First-principles data

Within r²SCAN, CoMo2N3 (P-31m) is found to have a cell volume per atom of 9.7 Å^3/atom. Within HSE, trigonal SnCu2BaS4 (#152) is found to have a cell volume per atom of 23.4 Å^3/atom. Experimentally, YbAu4 (I4/m) has a volume of 18.13 Å³/atom (diffraction). Within GGA-PBE, YbAu4 (I4/m) is found to have a cell volume per atom of 19.6 Å^3/atom. Mn2FeReO6 (P21/c) was studied in r²SCAN, where its cell volume per atom equals 10.4 Å^3/atom. NbCoB (P-62m) was studied in r²SCAN, where its cell volume per atom equals 11.0 Å^3/atom. Ruddlesden-Popper ZrBa2S4 was studied in GGA-PBE, where its cell volume per atom equals 28.1 Å^3/atom. orthorhombic AlNi3Si (#62) was studied in GGA-PBE, where its cell volume per atom equals 12.3 Å^3/atom. hexagonal Al2Fe3Ge (#191) was studied in r²SCAN, where its cell volume per atom equals 14.7 Å^3/atom. Within r²SCAN, orthorhombic ScBC (#63) is found to have a cell volume per atom of 10.8 Å^3/atom. tetragonal GaAuTe2 (#122) was studied in r²SCAN, where its cell volume per atom equals 30.1 Å^3/atom. tetragonal Mn4RbAsS3 (#107) was studied in r2SCAN+rVV10, where its cell volume per atom equals 21.5 Å^3/atom. orthorhombic YSiF (#63) was studied in r²SCAN, where its cell volume per atom equals 16.6 Å^3/atom.